| formula | symmetry | case | functional | remark | result | experimental value |
|---|---|---|---|---|---|---|
| orthorhombic Co3 Si3 V1 Zr2 | Amm2, No. 38 | on the lattice of Zr2VRu3Si3 | PBE | - | mean distance to the nearest neighbour 2.525 Å; mean distance from the Co site to its 12 nearest neighbours 2.774 Å | - |
| B1 HfC | - | - | LDA | - | lattice constant a 4.578 Å; density 13.19 g/cm³; mean distance to the nearest neighbour 2.289 Å | a = 4.64 Å (powder, X-ray diffraction), density 12.7 g/cm³ (ceramic, 298 K) |
| trigonal C6 Si5 Ta1 | P3m1, No. 156 | - | GFN1-xTB (tight binding) | - | density of states within about 0.4 eV of the Fermi level 0.228 states/eV per atom | - |
| trigonal C6 Si5 Sn1 | P3m1, No. 156 | -3% uniaxial strain along [11-20] | PBE | doubtful: the gap is so narrow that the bands may be inverted | hole mass (harmonic mean over directions) 0.611 m_e | - |
| BaSrHfTiO6 | Pmmm | -2% uniaxial strain along [001] | r2SCAN | - | theoretical band gap 2.77 eV | - |
| Ga3AlP4 | R3m | +2.4% biaxial strain in the (0001) plane, other dimensions held | revTPSS | - | theoretical band gap 1.37 eV | - |
| monoclinic Cu2 Ni1 | C2/m, No. 12 | - | PBE | - | formation energy 0.02 eV per atom | - |
| trigonal Al2 As1 P1 | P3m1, No. 156 | - | SCAN | - | volume 21.6 Å³ per atom | - |
| orthorhombic O3 Pb1 Zr1 | Amm2, No. 38 | -2.4% uniaxial strain along [100] | PBEsol | - | theoretical band gap 2.60 eV | - |
| orthorhombic Ba1 O9 Pb2 Ti3 | Cmmm, No. 65 | - | r2SCAN | - | volume 12.4 Å³ per atom | - |
| monoclinic C1 Cr1 N1 Ti1 | Cm, No. 8 | +3% biaxial strain in the (001) plane | PBEsol | - | density of states within about 0.4 eV of the Fermi level 0.358 states/eV per atom; largest spin moment on one atom 1.646 μB; energy relative to the unstrained cell 28.53 meV/atom; mean in-plane stress, positive in tension 16.50 GPa | - |
| Ta2CoCuSn2 | P3m1 | - | PBEsol | - | volume 16.3 Å³ per atom | - |
| trigonal Hf4 Se9 Te1 Zr1 | P3m1, No. 156 | - | vdW-DF-cx | - | density of states within about 0.4 eV of the Fermi level 0.128 states/eV per atom | - |
| Ti2CN | P4/mmm | - | PBE | - | density of states within about 0.2 eV of the Fermi level 0.320 states/eV per atom; mean Fermi velocity 5.903 10⁵ m/s | - |
| orthorhombic Hf1 O4 Si1 | Fmmm, No. 69 | -2.4% uniaxial strain along [010] | r2SCAN | - | mean electron effective mass 0.75 electron masses | - |
| rhombohedral C2 Cu1 O6 Tl1 | R-3, No. 148 | - | PBE | - | density 5.518 g/cm³; mean distance to the nearest neighbour 1.503 Å; lattice constant a 4.933 Å; lattice constant c 16.62 Å; mean distance from the Tl site to its 6 nearest neighbours 2.471 Å | - |
| hexagonal Mn2 S1 Se1 | P-6m2, No. 187 | - | LAK | - | largest spin moment on one atom 4.143 μB | - |
| Mg4Hg2SeSTe4 | C2 | - | r2SCAN | - | hole mass (harmonic mean over directions) 0.357 m_e | - |
| tetragonal Cu1 O6 Pb2 Te1 | I4/m, No. 87 | +2% biaxial strain in the (001) plane, other dimensions held | HSE06 | - | net magnetic moment 0.10 μB per atom | - |
| hexagonal Ge1 Ni4 Si1 | P-6m2, No. 187 | - | PET-OMat-S (machine-learned potential) | - | volume 11.4 Å³ per atom | - |
| orthorhombic Al4 As1 P2 Sb1 | Pmm2, No. 25 | +1.5% uniaxial strain along [001] | SevenNet-0 (machine-learned potential) | - | volume 23.3 Å³ per atom | - |
| orthorhombic Al1 Ga2 In1 P4 | Amm2, No. 38 | -3% biaxial strain in the (100) plane | GW (G0W0@PBE) | - | theoretical smallest direct gap 1.554 eV | - |
| orthorhombic Al1 B3 N4 | Pmm2, No. 25 | - | HSE06 | - | theoretical band gap 3.99 eV | - |
| trigonal In8 S1 Se5 Te2 | P3m1, No. 156 | - | HSE06@PBE | - | theoretical smallest direct gap 0.770 eV | - |
| tetragonal Co2 Fe1 Mn1 | I-4m2, No. 119 | on the lattice of MnFePt2 | PBE | - | mean distance to the nearest neighbour 2.673 Å; mean distance from the Co site to its 12 nearest neighbours 2.732 Å | - |
| tetragonal In2 Te5 | I4/m, No. 87 | +1.5% uniaxial strain along [001] | PBEsol | - | lattice constant a 7.965 Å; lattice constant c 7.402 Å; density 6.136 g/cm³; mean distance to the nearest neighbour 2.861 Å; shortest distance from In to its first shell of neighbours 2.835 Å; longest distance from In to its first shell of neighbours 2.835 Å | - |
| cubic Au1 F6 K2 W1 | Fm-3m, No. 225 | - | PBEsol | doubtful: a missing or small moment may come from starting with too little spin, or none | density of states within about 0.2 eV of the Fermi level 1.160 states/eV per atom | - |
| rock-salt NaBr | Fm-3m | -1.2% biaxial strain in the (001) plane | PBE+D3(BJ) | - | volume 25.2 Å³ per atom | unstrained NaBr (Fm-3m): volume 26.65 Å³/atom (305 K, diffraction) |
| Sr2ScMnO5F | Pmmm | on the lattice of Sr2GaMnO5F | PBE | doubtful | density of states within about 0.2 eV of the Fermi level 0.086 states/eV per atom; spin polarisation near the Fermi level 97.58 % | - |
| nevskite (BiSe) | - | - | PBE+D3(BJ) | - | volume 29.0 Å³ per atom | BiSe (Fm-3m): volume 26.87 Å³/atom (diffraction) |
| orthorhombic Ta1 W1 | Cmmm, No. 65 | - | r2SCAN | doubtful: it includes the strain energy of another functional's geometry | energy relative to the P2/m structure -10.09 meV/atom | - |
| InScAsCl | R3m | at 2 GPa | rev-vdW-DF2 | - | lowest optical phonon at the zone centre (negative if imaginary) 43.61 cm⁻¹ | - |